## monoclinic FeC₂N₂S₂ [#12], under uniaxial strain of -0.75% in the [100] direction
r²SCAN+rVV10 results
remark: not the ground state
maximum spin magnetic moment on a single atom: 3.388 μB
energy difference ΔE with respect to the unstrained lattice: 0.373 meV atom⁻¹
uniaxial stress σ (positive in tension): -0.936 GPa
lab value: unstrained FeC2N2S2 (C2/m): ordered moment 4.95 μB (for Fe, 10 K, neutron powder diffraction)

## hexagonal vanadium(IV) telluride [#187], +2% equibiaxial strain in (0001)
LDA (VWN) results
maximum spin magnetic moment on a single atom: 0.899 μB